DFT results

When Ac2YTl3Te6 (C2/m, No. 12) (biaxially strained by -1% in the (010) plane) is calculated with r2SCAN meta-GGA, the volume is 38.3 Å^3/atom.

When ScSnTe3 (P-31m, No. 162) is calculated with rev-vdW-DF2, the volume is 33.2 Å^3/atom.

We ran HISS+SOC on CuHg2GaTeS3 (P1) and found that its volume is 23.7 Å^3/atom.

We ran PET-OMAD-S+D3(BJ) (machine-learned potential) on Rb4HCl2Br (P2/m, No. 10) and found that its volume is 32.9 Å^3/atom.

We ran DFT-LDA on Rb4TeSe (P4/mmm, No. 123) and found that its volume is 43.1 Å^3/atom.

When ScZr2ZnN (P4/mmm) is calculated with r2SCAN meta-GGA, the volume is 17.2 Å^3/atom.

When Sr2Pt2In (Immm, No. 71) is calculated with DFT (PBEsol), the volume is 24.5 Å^3/atom. Measurements on Sr2Pt2In (C2/c) find a volume of 24.86 Å³/atom (diffraction).

When Ba2SrCaSb2 (P-4m2, No. 115) is calculated with optB88-vdW, the volume is 39.6 Å^3/atom.

When BaAlGaSe4 (Ama2, No. 40) (uniaxially strained by +3% along [001]) is calculated with r2SCAN meta-GGA, the volume is 29.8 Å^3/atom.

We ran GFN1-xTB (tight binding) on GaAl3As3Sb (Cm) (-1.5% biaxial strain in the (100) plane) and found that its volume is 22.7 Å^3/atom.

When Ba2AlTaO6 (Fm-3m, No. 225) (pressure: 10 GPa) is calculated with vdW-DF-cx, the volume is 12.1 Å^3/atom.

We ran r2SCAN meta-GGA on MgCdZnSe3 (P6_3mc, No. 186) and found that its volume is 25.9 Å^3/atom.

We ran r2SCAN meta-GGA on Sc3AlSi2 (Immm, No. 71) and found that its volume is 18.8 Å^3/atom.

When Pt4AlGa3Ge4 (P-43m, No. 215) (uniaxially strained by -2% along [001]) is calculated with r2SCAN meta-GGA, the volume is 17.6 Å^3/atom.

When Sr4SnP (P4/mmm, No. 123) is calculated with MS1, the volume is 37.6 Å^3/atom.

When HfSnPtSe6 (R3, No. 146) is calculated with rVV10, the volume is 25.5 Å^3/atom.

We ran PET-OMat-S (machine-learned potential) on ZrMoZn4 (F-43m, No. 216) (biaxially strained by -0.5% in the (111) plane) and found that its volume is 15.3 Å^3/atom.

We ran HSE06 hybrid DFT on NbW (Cmmm, No. 65) (pressure: 10 GPa) and found that its volume is 16.0 Å^3/atom.

When Mg3ZrAu4 (Im-3m, No. 229) is calculated with r2SCAN meta-GGA, the volume is 18.3 Å^3/atom.

When Na4H2ClBr (P2/m, No. 10) (pressure: 6 GPa) is calculated with r2SCAN meta-GGA, the volume is 16.3 Å^3/atom.

When Hf2RuZn (P4/mmm) is calculated with optB88-vdW, the volume is 17.4 Å^3/atom.

When SnO2 (C2/m) is calculated with TPSSh, the volume is 14.3 Å^3/atom. As measured, SnO2 (P42/mnm) has a volume of 11.97 Å³/atom (diffraction).

We ran rVV10 on Ac3H3I2ClBr3 (Cm, No. 8) and found that its volume is 29.7 Å^3/atom.

When Ta2NbAsP2 (Amm2, No. 38) (uniaxially strained by -1% along [001]) is calculated with TM, the volume is 16.0 Å^3/atom.